DFT results

C₁₆H₂₂N₂O₄S [P1], external pressure of 2 GPa; optB88-vdW; directional harmonic mean hole mass ⟨1/mh*⟩⁻¹ 1.082 m_0
C₆H₄INO [P2₁]; r2SCAN+D3(BJ) (remark: doubtful); directional harmonic mean hole mass ⟨1/mh*⟩⁻¹ 4.023 m_0
C₅FeO₅ [C2/c], external pressure of 1 GPa; HSE06+D3 (remark: doubtful); directional harmonic mean hole mass ⟨1/mh*⟩⁻¹ 5.731 m_0
Fr3HF2 [P-3m1]; GGA-PBEsol; directional harmonic mean hole mass ⟨1/mh*⟩⁻¹ 6.241 m_0; GH 9.11 GPa; VRH Young's modulus 23.41 GPa; C11 29.39 GPa; C12 11.14 GPa
Cs₃AuGe₄ [Pmmn], biaxially strained by +1.2% in the (001) plane; GGA-PBEsol (remark: doubtful); directional harmonic mean hole mass ⟨1/mh*⟩⁻¹ 0.341 m_0
WAlO₄ [C2/m], biaxially strained by -1.2% in the (001) plane; GGA-PBEsol (remark: doubtful); directional harmonic mean hole mass ⟨1/mh*⟩⁻¹ 4.771 m_0
Na2TlNbO4 [I-42m]; LDA; directional harmonic mean hole mass ⟨1/mh*⟩⁻¹ 1.886 m_0; C11 109.3 GPa; C12 37.11 GPa; C13 39.31 GPa; C33 55.32 GPa
CsCrSO₆ [P312]; r²SCAN (remark: doubtful); directional harmonic mean hole mass ⟨1/mh*⟩⁻¹ 1.538 m_0
KMg4As3 [R-3m], on the lattice of KMg4Sb3; r²SCAN; directional harmonic mean hole mass ⟨1/mh*⟩⁻¹ 0.293 m_0
C₂₀H₈N₂S₄ [P2₁], external pressure of 4.5 GPa; rVV10; directional harmonic mean hole mass ⟨1/mh*⟩⁻¹ 1.369 m_0
C2H12Ga2N2 [P21/c]; TM (remark: doubtful); directional harmonic mean hole mass ⟨1/mh*⟩⁻¹ 2.405 m_0
MgCdZnSnS₄ [I-4]; r²SCAN; directional harmonic mean hole mass ⟨1/mh*⟩⁻¹ 0.723 m_0
ordered Sr₀.₅Ca₀.₅HfO₃ [P4/mmm]; GGA-PBEsol (remark: doubtful); directional harmonic mean hole mass ⟨1/mh*⟩⁻¹ 1.255 m_0
ScIn₃C₃ [P6₃/mmc], constrained to the ScGa₃C₃ lattice; GGA-PBEsol; directional harmonic mean hole mass ⟨1/mh*⟩⁻¹ 0.268 m_0
WS₂ [P-6m2], external pressure of 3 GPa; GFN1-xTB (tight binding) (remark: doubtful: it relaxed to a cell whose proportions differ from the given one's by over 8%); directional harmonic mean hole mass ⟨1/mh*⟩⁻¹ 0.866 m_0; vs measured: WS2 (single-layer 2H, P63/mmc): hole mass 0.45 m_e (monolayer, doped, 85 K, ARPES)
K₂AuCuSe₂ [C2/m], biaxially strained by -1.5% in the (010) plane; GGA-PBEsol; directional harmonic mean hole mass ⟨1/mh*⟩⁻¹ 0.332 m_0; energy relative to the unstrained structure 2.732 meV/atom; average of the two in-plane principal stresses (tension taken as positive) -0.920 GPa
GeSi₂O₆ [C222], (001)-plane biaxial strain: +1.6%, cell clamped out of plane; mBJ (remark: doubtful); directional harmonic mean hole mass ⟨1/mh*⟩⁻¹ 4.227 m_0
IrAsS [Pmn2₁]; OFR2; directional harmonic mean hole mass ⟨1/mh*⟩⁻¹ 0.471 m_0; median optical transition energy 4.032 eV
CB4Cl6O [R3m], +3% shear strain between [11-20] and [0001]; HSE06+D3 (remark: doubtful); directional harmonic mean hole mass ⟨1/mh*⟩⁻¹ 4.260 m_0
WO3 [P4/nmm], +2.25% shear strain between [100] and [001]; GGA-PBEsol (remark: doubtful); directional harmonic mean hole mass ⟨1/mh*⟩⁻¹ 1.650 m_0
BiScO3 [R3m]; r²SCAN; directional harmonic mean hole mass ⟨1/mh*⟩⁻¹ 2.535 m_0
ordered Cd₀.₆Zn₀.₄Se₀.₆Te₀.₂S₀.₂ [Cm]; r²SCAN; directional harmonic mean hole mass ⟨1/mh*⟩⁻¹ 0.524 m_0
Li₂HgGeS₂Se₂ [Fmm2], biaxially strained by +1% in the (001) plane; WC (remark: doubtful); directional harmonic mean hole mass ⟨1/mh*⟩⁻¹ 1.062 m_0
V₂S₅ [Pmmn]; rVV10; directional harmonic mean hole mass ⟨1/mh*⟩⁻¹ 1.024 m_0
AgBC₄N₄ [P-43m]; WC (remark: doubtful); directional harmonic mean hole mass ⟨1/mh*⟩⁻¹ 4.078 m_0
C₁₀H₁₀I₄N₂Pt [C2/m]; HSE06+D3(BJ) (remark: doubtful); directional harmonic mean hole mass ⟨1/mh*⟩⁻¹ 1.281 m_0
CN₆O [Pnma]; LDA (remark: doubtful); directional harmonic mean hole mass ⟨1/mh*⟩⁻¹ 3.432 m_0
θ-Al2O3 [C2/m], +1.2% uniaxial strain along [100]; BEEF-vdW; directional harmonic mean hole mass ⟨1/mh*⟩⁻¹ 4.432 m_0; energy relative to the unstrained structure 0.762 meV/atom; tension-positive uniaxial stress 2.336 GPa
GeIBr₂ [C2/m], external pressure of 3 GPa; r2SCAN+D3(BJ) (remark: doubtful); directional harmonic mean hole mass ⟨1/mh*⟩⁻¹ 1.506 m_0
K₄Cd₄As₂BiSb [I4mm]; r²SCAN (remark: doubtful); directional harmonic mean hole mass ⟨1/mh*⟩⁻¹ 0.169 m_0
1T-SnSe2 [P-3m1], +1.5% biaxial strain in the (10-10) plane; rev-vdW-DF2 (remark: doubtful: the gap is so narrow that the bands may be inverted); directional harmonic mean hole mass ⟨1/mh*⟩⁻¹ 0.679 m_0
ScMnCl₅ [C2/c]; GGA-PBEsol (remark: doubtful); directional harmonic mean hole mass ⟨1/mh*⟩⁻¹ 1.965 m_0